First-principles data

r²SCAN gives C2 Si1 Ti1 (space group P3m1, trigonal) (under uniaxial strain of +3% in the [1-100] direction) an a of 3.257 Å, a length of lattice vector c of 10.54 Å, a density ρ of 3.491 g/cm³, a mean NN distance of 1.941 Å, a min. Si–1NN distance of 1.888 Å and a distance from silicon to the furthest atom in its first coordination sphere of 1.980 Å.
r²SCAN predicts that RuCoNi2 (space group F-43m) (on the lattice of MnCoNi2) has a density of states within about 0.2 eV of the Fermi energy of 0.863 states/eV per atom, an average electron speed at the Fermi level of 2.349 10⁵ m/s, a spin polarization around the Fermi energy of -55.29 % and a largest atomic spin magnetic moment of 2.063 μ_B.
HSE predicts that YInO3 (yttrium indium oxide) (space group R32, rhombohedral) has a calculated band gap of 4.20 eV. Measurements on YInO3 (P63cm) find a band gap of 3.8 eV (powder, diffuse reflectance edge).
DFT-LDA predicts that Al1 As1 P1 Tl1 (space group P3m1, trigonal) has a bulk modulus of 67 GPa.
GGA-PBEsol gives Al1 Ga1 In2 O6 (space group R3, rhombohedral) ((0001)-plane biaxial strain: -1.5%) (remark: doubtful) a direction-averaged hole mass m_h (harmonic mean) of 1.611 m_0.
GGA-PBE predicts that Pd1 Si3 Ti2 V2 (space group Pm, monoclinic) has a density of states within about 0.2 eV of the Fermi energy of 0.764 states/eV per atom.
PBE+D4 predicts that CdMgS2 (space group R3m) (+1.5% biaxial strain in the (0001) plane) has an elastic strain energy of 3.007 meV per atom and a half-trace of the in-plane stress tensor (compression negative) of 1.468 GPa.
SevenNet-l3i5 (machine-learned potential) gives ScTaO4 (scandium tantalate) (space group Cmmm, orthorhombic) (remark: without LO-TO splitting) a highest phonon wavenumber at q = 0 (without LO–TO splitting) of 789 1/cm.
GGA-PBEsol predicts that K6ZnS4 (space group P63mc) (-0.75% uniaxial strain along [11-20]) has an elastic strain energy of 0.190 meV per atom and an axial stress under uniaxial loading (tensile positive) of -0.258 GPa.
revTPSS predicts that Mo1 N2 Nb1 (space group P-3m1, trigonal) has a volume per atom of 10.5 Å³/atom.
rSCAN gives B1 barium oxide a VRH Poisson's ratio of 0.290, an isotropic aggregate V_P of 4.595 km/s, a polycrystalline transverse sound velocity of 2.500 km/s and a θ_D^el of 300.1 K. When it is measured, the Poisson's ratio is 0.287 (rock salt, 296 K, adiabatic, Hill average of single-crystal constants, ultrasonic pulse), the longitudinal speed of sound is 4.528 km/s (rock salt, 296 K, adiabatic, Hill average of single-crystal constants, ultrasonic pulse), the transverse speed of sound is 2.43 km/s (rock salt, polycrystal) and the Debye temperature is 291 K (NaCl type, from elastic constants).
GGA-PBEsol predicts that Ni1 Ru1 Si2 (space group P4/mmm, tetragonal) (at 6 gigapascals) (remark: without LO-TO splitting) has a highest phonon wavenumber at q = 0 (without LO–TO splitting) of 469 1/cm.
DFT-LDA predicts that TiO2 (titanium dioxide) (space group P6_3/mmc, hexagonal) (remark: doubtful) has a direction-averaged hole mass m_h (harmonic mean) of 1.355 m_0. In the lab, TiO2 (anatase, I41/amd) shows a hole mass of 0.8 m_e.
GGA-PBE gives Au1 In1 (space group Cmmm, orthorhombic) a density of states within about 0.2 eV of the Fermi energy of 0.366 states/eV per atom and a ΔE relative to P4/mmm of -10.01 meV per atom.
vdW-DF-cx gives CsRbGe2Br6 (space group P4/mmm) a calculated band gap of 0.67 eV.
GGA-PBE gives C1 Si1 Sn1 Ta1 (space group Pmm2, orthorhombic) an average electron speed at the Fermi level of 3.733 10⁵ m/s.
HSE gives B2SbAs (space group P-4m2) a calculated band gap of 1.44 eV.
optB86b-vdW gives alpha-zirconium monosilicide a density of states within about 0.2 eV of the Fermi energy of 0.245 states/eV per atom.
DFT-LDA predicts that Al4 S3 Se1 (space group P3m1, trigonal) has a formation energy of -0.88 eV/atom.
WC predicts that In1 Li1 Sn1 (space group P6_3/mmc, hexagonal) (remark: doubtful) has a density of states within about 0.2 eV of the Fermi energy of 0.330 states/eV per atom.
optB86b-vdW predicts that InS (space group R3m) (at 1.5 GPa) has a calculated band gap of 0.71 eV. Measurements on InS (orthorhombic, Pnnm) at ambient pressure find a band gap of 2.11 eV (single crystal, 10 K, optical absorption).
DFT-LDA gives C1 Ge1 Si1 Sn1 (space group Pmm2, orthorhombic) a density of states within about 0.2 eV of the Fermi energy of 0.291 states/eV per atom and an average electron speed at the Fermi level of 7.943 10⁵ m/s.
DFT-LDA gives Ge1 N4 Si2 (space group R3m, rhombohedral) an effective mass of electrons of 0.37 m_0.
MACE-MPA-0 (machine-learned potential) gives Co7 Ge6 Zr4 (space group Im-3m, cubic) (under uniaxial strain of +1.5% in the [001] direction) a volume per atom of 14.7 Å³/atom.